When cubic LiScAuGa (F$\bar{4}$3m) is calculated with AM05, the cell volume per atom is 16.0 Å³ per atom.
When orthorhombic Cu$_{2}$CdGeS$_{2}$Se$_{2}$ (Fmm2) is calculated with HSE06 hybrid DFT, the calculated E$_{g}$^dir is 1.254 eV, the reciprocal of the direction-averaged inverse hole effective mass is 0.389 mₑ, the G$_{H}$ is 27.07 GPa, the Hill Young's modulus E$_{H}$ is 71.32 GPa, the isotropic Poisson ratio (VRH) is 0.317 and the polycrystalline longitudinal sound velocity is 4.448 km/s.
We ran PET-MAD-S 1.6+D3(BJ) (machine-learned potential) on rhombohedral In$_{5}$NP$_{2}$As$_{2}$ (R3m) (remark: without LO-TO splitting) and found that its top zone-centre optical mode is 526 cm-1.
When tetragonal HfZr$_{2}$Pd (P4/mmm) is calculated with r2SCAN meta-GGA, the mass per unit volume is 9.482 g/cc, the average nearest-neighbor distance ⟨d$_{NN}$⟩ is 2.950 Å, the cell length a is 3.280 Å, the lattice constant c is 7.608 Å and the ⟨d⟩ from the Pd site to its 12 NNs is 3.025 Å.
When IrO2 (Pa-3) is calculated with PET-MAD-S 1.6 (machine-learned potential), the cell volume per atom is 9.7 Å³ per atom. In experiments on IrO2 (P42/mnm), the volume is 10.68 Å³/atom (diffraction).
When monoclinic scandium vanadate (ScVO$_{4}$) (P2/c) (-2.4% strain applied along the [010] axis) is calculated with r2SCAN+D3(BJ)-ATM, the static dielectric constant ε$_{0}$ is 27.0.
We ran r2SCAN meta-GGA on trigonal TaNb$_{3}$Ti$_{2}$C$_{3}$ (P3m1) and found that its enthalpy of formation is -0.67 eV atom⁻¹.
We ran CHGNet 0.3.0 (machine-learned potential) on orthorhombic YRhIn$_{2}$ (Cmcm) ((100) plane strained biaxially by +1.6%, remaining dimensions unchanged) and found that its E(ε) − E(0) is 5.005 meV/atom and its average in-plane stress (tensile positive) is 2.098 GPa.